First-principles data

According to DFT-LDA, PtGe₂O₄ (P2₁/c, monoclinic) has a computed energy gap of 0.45 eV.

At the LAK level, intermetallic SrLa₂Ag₃Au₃ (P6̄2m, hexagonal) shows a computed energy gap of 0.00 eV.

At the HSE06 hybrid DFT level, PdCrSe4 (P2/m) (spins alternating (100) planes) shows a computed energy gap of 0.00 eV.

At the DFT (PBEsol) level, Fe₅Si (iron silicide) (P3̄m1, trigonal) (biaxially strained by +1% in the (0001) plane, cell otherwise fixed) shows a computed energy gap of 0.00 eV.

At the HSE06 hybrid DFT level, intermetallic Au₃Ag₄Co₂In₃ (P3m1, trigonal) shows a computed energy gap of 0.00 eV.

At the AM05 level, Pu2C3-type Y₂C₃ shows a computed energy gap of 0.00 eV. Experimentally, it has a band gap of 0 eV (a metal, no gap).

At the rev-vdW-DF2 level, GaCl₃ (gallium chloride) (P1̄, triclinic) (at p = 8 GPa) shows a computed energy gap of 2.89 eV.

According to DFT-LDA, CeCu₃B₂ (cerium copper boride) (P6/mmm, hexagonal) has a computed energy gap of 0.00 eV.

At the HSE06 hybrid DFT level, Fe₂Cr₃O₁₂ (iron chromium oxide) (P2₁/c, monoclinic) (using the Fe₂Se₃O₁₂ cell parameters) shows a computed energy gap of 2.84 eV.

At the DFT (PBEsol) level, In5Ga3As8 (C2/m) (on the lattice of In5Ga3Sb8) shows a computed energy gap of 0.00 eV.

According to r²SCAN+rVV10, PdSeBr (C2/m) has a computed energy gap of 0.76 eV.

At the HSE06 hybrid DFT level, SnB2VO6 (R-3) (-2.4% uniaxial strain along [0001], other dimensions held) shows a computed energy gap of 1.93 eV.

According to DFT-LDA, Ge2S3H2 (R-3) (+0.75% biaxial strain in the (0001) plane) has a computed energy gap of 2.39 eV.

At the HSE06 hybrid DFT level, Ca2N2Cl (C2/c) shows a computed energy gap of 0.00 eV.

At the HSE06 hybrid DFT level, La₂Pd₄Sn₃Si (lanthanum palladium tin silicide) (P4̄m2, tetragonal) shows a computed energy gap of 0.00 eV.

At the HSE06 hybrid DFT level, Cs₂AgGeBr₅Cl (I4mm, tetragonal) shows a computed energy gap of 0.00 eV.

According to MS-PBEl, TaTi₅C₄ (tantalum titanium carbide) (P3m1, trigonal) has a computed energy gap of 0.00 eV.

At the TPSS level, BaAuP (barium gold phosphide) (P6̄m2, hexagonal) (ε_[0001] = +1.5%, uniaxial) shows a computed energy gap of 0.00 eV.

At the OFR2 level, PtV₂Se₆ (platinum vanadium selenide) (C2/m, monoclinic) (without spin polarization) shows a computed energy gap of 0.00 eV.

At the HSE06 hybrid DFT level, Mo4Ru6CoNi (Cm) (+1.5% uniaxial strain along [001]) shows a computed energy gap of 0.00 eV.

At the RS-DDH level, InAl₄AsPSb₃ (P1, triclinic) (P1-type order, 80% pairs of dissimilar atoms) shows a computed energy gap of 1.21 eV.

According to DD-PBE0, Sc₂S₃ (scandium sulfide) (Fddd, orthorhombic) (+1.2% isotropic strain within the (001) plane) has a computed energy gap of 1.97 eV. Experiment gives unstrained Sc2S3 (Fddd) a band gap of 2.78 eV.

At the HSE06 hybrid DFT level, CaSb₂O₆ (P4/mmm, tetragonal) shows a computed energy gap of 1.46 eV. Experimentally, CaSb2O6 (layered structure, P-31m) has a band gap of 3.6 eV.

According to HSE06 hybrid DFT, AgAlS₂ (silver aluminum sulfide) (P3m1, trigonal) (ε_[112̄0] = +1%, uniaxial) has a computed energy gap of 2.87 eV. As measured, unstrained AgAlS2 (chalcopyrite, I-42d) has a band gap of 3.13 eV.

At the DFT-LDA level, CrMoRu6 (P-6m2) shows a computed energy gap of 0.00 eV.

At the MS1 level, Ta₂Pt₂SiGe (Pm, monoclinic) shows a computed energy gap of 0.00 eV.

According to HSE06 hybrid DFT, Ge₆PbSe₈ (R3̄, rhombohedral) has a computed energy gap of 0.00 eV.

At the HISS level, ZnCrSi₄O₁₀ (P4/ncc, tetragonal) shows a computed energy gap of 5.44 eV.

At the SCAN level, Y₆ScInN₈ (yttrium scandium indium nitride) (P2/m, monoclinic) (+1.6% strain along the [100] axis, no transverse cell relaxation) shows a computed energy gap of 0.90 eV.

At the B1WC level, GaTaO₄ (gallium tantalum oxide) (C2/m, monoclinic) shows a computed energy gap of 5.59 eV. In the lab, GaTaO4 (P2/c) shows a band gap of 4.61 eV (powder, diffuse reflectance).

According to GW (G0W0@HSE06), In₃Al₂P₃Sb₂ (Imm2, orthorhombic) has a computed energy gap of 1.34 eV.

At the HSE06 hybrid DFT level, Ge (P43212) (+3% biaxial strain in the (100) plane) shows a computed energy gap of 0.71 eV.